Simulation summary

Q: What does r2SCAN+D3(BJ) give for HfPt2S5Se (P3m1, no. 156)?
A: The ρ is 7.340 g/cm3, the average nearest-neighbor distance is 2.453 Å, the lattice parameter a is 3.598 Å, the c lattice constant is 16.30 Å and the average of the 6 shortest interatomic distances from the Pt site is 2.420 Å.

Q: What does r²SCAN give for beta-cristobalite SiO2 (I-42d, no. 122) (remark: doubtful: two programs disagree under PBEsol)?
A: The directionally averaged lattice thermal conductivity κ_L at 300 K is 13.27 W/(m·K), the in-plane (⊥ c) lattice thermal conductivity at 300 K is 13.80 W/(m·K), the κ_L along the c axis at 300 K is 12.21 W/(m·K) and the mean phonon thermal conductivity κ_ph at 300 K, excluding phonon-isotope scattering is 13.29 W/(m·K).
Measurements on SiO2 (P3221) find a thermal conductivity of 6.2 W/(m K) (in the basal plane, at room temperature, by beam-offset frequency-domain thermoreflectance, on a single crystal). Measurements on SiO2 (amorphous, fused silica) find a thermal conductivity of 1.4 W/(m K) (bulk). Measurements on SiO2 (α) find a thermal conductivity of 12 W/(m K) (along c, 300 K).

Q: What does HSE06 give for Hf2PdSb3 (P-4m2, no. 115) (remark: without LO-TO splitting)?
A: The maximum zone-center phonon frequency (no LO-TO splitting) is 174 cm^-1.

Task: estimate the r²SCAN result for LaNi2P2 (I4/mmm, no. 139) (at 5 GPa).
Answer: near-Fermi-level density of states (DOS, window half-width ≈ 0.2 eV) 0.353 states/eV per atom, direction-averaged ω_p 4.133 eV, Drude ħω_p (ab-plane component) 3.936 eV, Drude plasma energy ħω_p along the c axis 4.503 eV, direction-averaged resistivity scaling figure of merit (ρ_0λ) 15.06 10⁻¹⁶ Ω m² and in-plane ρλ product 16.76 10⁻¹⁶ Ω m²